{"formula": "2H-WSe₂", "sg": "P6₃/mmc", "case": "+1% uniaxial strain along [11-20]", "xc": "CHGNet 0.3.0+D3(BJ) (machine-learned potential)", "volume per atom [Å^3/atom]": 20, "measured": "unstrained WSe2 (P63/mmc): volume = 20.15 Å³/atom (diffraction)"}
{"formula": "Pb₂KTlI₆", "sg": "P4/mmm", "xc": "GGA-PBEsol", "lowest optical phonon frequency at Γ (imaginary shown as negative) [cm⁻¹]": -50.27}
{"formula": "Al₂ScLuO₆", "sg": "I4̄2m", "xc": "RPBE", "volume per atom [Å^3/atom]": 10}
{"formula": "CoPt3GeSi3", "sg": "Pm", "case": "+0.75% uniaxial strain along [100]", "xc": "GGA-PBE", "computed band-gap energy [eV]": 0.0}
{"formula": "Al₂TeS", "sg": "Fmmm", "xc": "r²SCAN", "calculated density [g/cc]": 3.447, "average nearest-neighbour interatomic distance [Å]": 2.566, "lattice parameter a [Å]": 6.260, "b [Å]": 11.21, "c [Å]": 11.74, "average distance from the Al site to the atoms in its nearest-neighbour shell [Å]": 3.174}
{"formula": "MoSnSeTe₃", "sg": "P3m1", "xc": "LDA", "DOS near EF (about ±0.2 eV) [states/eV per atom]": 0.365}
{"formula": "ScGe2TaO6", "sg": "Pmm2", "xc": "GGA-PBEsol", "hole effective mass (harmonic mean over directions) [m_0]": 0.770}
{"formula": "Ge₂SnN₄", "sg": "R3m", "xc": "GGA-PBEsol", "computed band-gap energy [eV]": 0.7}
{"formula": "WTiO₅", "sg": "Amm2", "xc": "PET-OMat-S (machine-learned potential)", "lowest optical phonon frequency at Γ (imaginary shown as negative) [cm⁻¹]": -364.0}
{"formula": "Sb", "sg": "Pm3̄m", "case": "at 1.5 GPa", "xc": "GGA-PBEsol", "volume per atom [Å^3/atom]": 28, "measured": "Sb (Pm-3m) at ambient pressure: volume = 31.55 Å³/atom (diffraction)"}
{"formula": "CsKBrI", "sg": "P4mm", "case": "+1% biaxial strain in the (100) plane", "xc": "PET-OMAD-S (machine-learned potential)", "strain energy per atom [meV per atom]": 0.300, "average in-plane normal stress (+ tensile, − compressive) [GPa]": 0.107}
{"formula": "antifluorite Be₂C", "xc": "GGA-PBEsol", "volume per atom [Å^3/atom]": 7, "measured": "volume = 6.77 Å³/atom (diffraction)"}
{"formula": "AuInO", "sg": "Cmme", "case": "-1% biaxial strain in the (100) plane", "xc": "GGA-PBEsol", "volume per atom [Å^3/atom]": 20}
{"formula": "Hg₃CdSe₄", "sg": "P4̄3m", "case": "-1.5% biaxial strain in the (001) plane", "xc": "r²SCAN", "volume per atom [Å^3/atom]": 29}
{"formula": "monoclinic HfO₂", "sg": "P2₁/c", "xc": "GGA-PBEsol", "remark": "doubtful: it includes the strain energy of another functional's geometry", "total energy relative to the CaF₂-type structure [meV per atom]": -60.17}
{"formula": "PtNi₃Si₄", "sg": "Pm", "case": "-1.2% uniaxial strain along [001]", "xc": "r²SCAN", "lattice parameter a [Å]": 5.231, "b [Å]": 3.437, "c [Å]": 5.637, "calculated density [g/cc]": 7.923, "average nearest-neighbour interatomic distance [Å]": 2.296, "smallest first-neighbour distance of silicon [Å]": 2.235}
{"formula": "Ag₅Zr", "sg": "F4̄3m", "xc": "EAM (force field)", "longitudinal acoustic velocity (polycrystalline average) [km s⁻¹]": 4.036, "polycrystalline shear wave velocity [km s⁻¹]": 1.960, "Debye temperature from elastic constants [K]": 249.0}
{"formula": "Ti₅C₂N₃", "sg": "R3̄m", "case": "+1% biaxial strain in the (0001) plane", "xc": "GGA-PBEsol", "computed band-gap energy [eV]": 0.0}
{"formula": "AuNi₄Co₂Fe", "sg": "Pmm2", "case": "-1% biaxial strain in the (100) plane", "xc": "GGA-PBE", "net magnetization [μ_B/atom]": 1.1}
{"formula": "PbHg2SeTe2", "sg": "Imm2", "xc": "LDA", "remark": "doubtful", "hole effective mass (harmonic mean over directions) [m_0]": 0.310}
{"formula": "FeNi₃", "sg": "Fm3̄m", "xc": "PET-OMat-S (machine-learned potential)", "volume per atom [Å^3/atom]": 11, "measured": "FeNi3 (Pm-3m): volume = 11.14 Å³/atom (diffraction)"}
{"formula": "β-ZnNi", "sg": "Pm3̄m", "xc": "r²SCAN", "volume per atom [Å^3/atom]": 12, "measured": "volume = 12.30 Å³/atom (diffraction)"}
{"formula": "InGa3P2As2", "sg": "Pmm2", "case": "+1% biaxial strain in the (001) plane", "xc": "GGA-PBEsol", "lattice parameter a [Å]": 4.026, "b [Å]": 4.038, "c [Å]": 11.24, "calculated density [g/cc]": 4.867, "average nearest-neighbour interatomic distance [Å]": 2.433, "smallest first-neighbour distance of arsenic [Å]": 2.450}
{"formula": "AlInS₃", "sg": "R3̄", "xc": "PET-OMAD-S (machine-learned potential)", "K0 [GPa]": 88}